{"compound": "B2 AlIr", "experimental value": "a = 2.983 Å (CsCl type), density = 13.709 g/cm³ (X-ray)", "method": "PBEsol", "lattice constant a [Å]": 2.991, "density [g/cm³]": 13.61, "mean distance to the nearest neighbour [Å]": 2.590, "mean distance from Ir to its 8 nearest neighbours [Å]": 2.590}
{"compound": "As2Ga3P", "space_group": "P3m1", "system": "S on the P site, 1-in-4 replacement", "method": "PBEsol", "lattice constant a [Å]": 3.976, "lattice constant c [Å]": 9.660, "mean distance from the doped site to its 4 nearest neighbours [Å]": 2.468, "change in volume per atom [%]": 1.126}
{"compound": "NbS3TeW", "space_group": "P3m1", "system": "As on the S site (site 2 of 3), 1-in-12 replacement", "method": "PBE+D3(BJ)", "lattice constant a [Å]": 3.231, "lattice constant c [Å]": 12.78, "mean distance from the doped site to its 3 nearest neighbours [Å]": 2.563, "change in volume per atom [%]": 0.592}
{"compound": "wurtzite CdSe", "space_group": "P63mc", "system": "As on the Se site, 1-in-18 replacement", "method": "PBE", "lattice constant a [Å]": 4.377, "lattice constant c [Å]": 7.166, "mean distance from the doped site to its 4 nearest neighbours [Å]": 2.616, "change in volume per atom [%]": -0.114}
{"compound": "Cl8HfZr", "space_group": "P1", "system": "Te on the Cl site (site 4 of 4), 1-in-24 replacement", "method": "PBE+D3(BJ)", "lattice constant a [Å]": 6.250, "lattice constant b [Å]": 6.430, "lattice constant c [Å]": 7.358, "mean distance from the doped site to its 2 nearest neighbours [Å]": 2.928, "change in volume per atom [%]": 1.866}
{"compound": "CsI3", "space_group": "Pnma", "system": "Ba on the Cs site, x_Ba = 12.5%", "method": "PBE", "lattice constant a [Å]": 11.35, "lattice constant b [Å]": 7.170, "lattice constant c [Å]": 10.29, "mean distance from the doped site to its 10 nearest neighbours [Å]": 3.901, "change in volume per atom [%]": -2.201}
{"compound": "SSe3Sr4", "space_group": "R-3m", "system": "P on the S site, 1-in-4 replacement", "method": "PBEsol", "lattice constant a [Å]": 4.369, "lattice constant c [Å]": 42.35, "mean distance from the doped site to its 6 nearest neighbours [Å]": 3.060, "change in volume per atom [%]": 0.595}
{"compound": "3R-InSe", "system": "Ge on the In site (site 1 of 2), 1-in-14 replacement", "method": "PBE+D3(BJ)", "lattice constant a [Å]": 4.030, "lattice constant c [Å]": 24.84, "mean distance from the doped site to its 4 nearest neighbours [Å]": 2.632, "change in volume per atom [%]": -0.606}
{"compound": "CuAu-ordered GaInP2", "method": "PBEsol", "lattice constant a [Å]": 3.988, "lattice constant c [Å]": 5.691, "density [g/cm³]": 4.523, "mean distance to the nearest neighbour [Å]": 2.416, "mean distance from P to its 4 nearest neighbours [Å]": 2.451}
{"compound": "S3SeSn2", "space_group": "P3m1", "system": "As on the S site (site 3 of 3), 1-in-12 replacement", "method": "PBE+D3(BJ)", "lattice constant a [Å]": 3.706, "lattice constant c [Å]": 11.83, "mean distance from the doped site to its 3 nearest neighbours [Å]": 2.722, "change in volume per atom [%]": 0.252}
{"compound": "HfSiO4", "space_group": "P63mc", "system": "In substituting for Hf, 16.7% In", "method": "PBE", "lattice constant a [Å]": 5.855, "lattice constant c [Å]": 9.530, "mean distance from the doped site to its 4 nearest neighbours [Å]": 2.018, "change in volume per atom [%]": 0.995}
{"compound": "PbSb2Te4", "system": "2D form", "method": "r²SCAN", "lattice constant a [Å]": 4.377, "mean distance to the nearest neighbour [Å]": 3.095, "height between the outermost atoms [Å]": 11.21, "mean distance from Sb to its 6 nearest neighbours [Å]": 3.104}
{"compound": "BrInO", "space_group": "Pmmn", "experimental value": "a = 3.611 Å (quoted from ICSD 24059, on the paper's own axes)", "method": "PBE+D3(BJ)", "lattice constant a [Å]": 3.656, "lattice constant b [Å]": 4.083, "lattice constant c [Å]": 8.695}
{"compound": "hexagonal GaP", "system": "Zn on the Ga site, x_Zn = 12.5%", "method": "PBEsol", "lattice constant a [Å]": 3.823, "lattice constant c [Å]": 6.319, "mean distance from the doped site to its 4 nearest neighbours [Å]": 2.329, "change in volume per atom [%]": -0.620}
{"compound": "Ga2SeTe", "space_group": "P-6m2", "system": "Bi on the Te site, 1-in-8 replacement", "method": "PBE+D3(BJ)", "lattice constant a [Å]": 3.920, "mean distance from the doped site to its 3 nearest neighbours [Å]": 2.737, "change in volume per atom [%]": -0.336}
{"compound": "4H-Ge", "experimental value": "a = 3.99, c = 13.107 Å (4-layer polytype, powder X-ray diffraction refinement); Ge (α, Fd-3m): density = 5.32 g/cm³", "method": "PBE", "lattice constant a [Å]": 4.067, "lattice constant c [Å]": 13.32, "density [g/cm³]": 5.056, "mean distance to the nearest neighbour [Å]": 2.488, "shortest distance between two atoms other than H [Å]": 2.484}
{"compound": "AlGaIn2O6", "space_group": "R3", "method": "PBE", "lattice constant a [Å]": 5.290, "lattice constant c [Å]": 13.94}
{"compound": "AlAsGeSe", "space_group": "P4/mmm", "method": "PBE", "lattice constant a [Å]": 3.870, "lattice constant c [Å]": 5.424}
{"compound": "A15 IrTi3", "system": "Pt on the Ir site, 1-in-8 replacement", "method": "PBEsol", "lattice constant a [Å]": 4.954, "mean distance from the doped site to its 12 nearest neighbours [Å]": 2.784, "change in volume per atom [%]": 0.204}
{"compound": "Hf2N4TiZr", "space_group": "P2/m", "system": "W on the Ti site, 1-in-4 replacement", "method": "PBE", "lattice constant a [Å]": 5.507, "lattice constant b [Å]": 3.181, "lattice constant c [Å]": 5.509, "mean distance from the doped site to its 6 nearest neighbours [Å]": 2.274, "change in volume per atom [%]": 0.099}
{"compound": "GeSi3", "space_group": "P-4m2", "system": "B on the Si site (next to 4 Si), 1-in-24 replacement", "method": "PBEsol", "lattice constant a [Å]": 3.838, "lattice constant c [Å]": 5.435, "mean distance from the doped site to its 4 nearest neighbours [Å]": 2.058, "change in volume per atom [%]": -2.963}
{"compound": "PtSe6Sn2", "space_group": "P-3m1", "method": "PBE+D3(BJ)", "lattice constant a [Å]": 3.820, "lattice constant c [Å]": 16.72}
{"compound": "O4SiSn", "space_group": "Cmmm", "system": "In on the Sn site, 1-in-4 replacement", "method": "LDA", "lattice constant a [Å]": 6.256, "lattice constant b [Å]": 6.433, "lattice constant c [Å]": 2.927, "mean distance from the doped site to its 6 nearest neighbours [Å]": 2.080, "change in volume per atom [%]": 1.183}
{"compound": "NiSi2Ti", "space_group": "Pmn21", "method": "PBEsol", "lattice constant a [Å]": 3.790, "lattice constant b [Å]": 5.438, "lattice constant c [Å]": 4.945, "density [g/cm³]": 5.302, "mean distance to the nearest neighbour [Å]": 2.402, "shortest distance between two atoms [Å]": 2.348}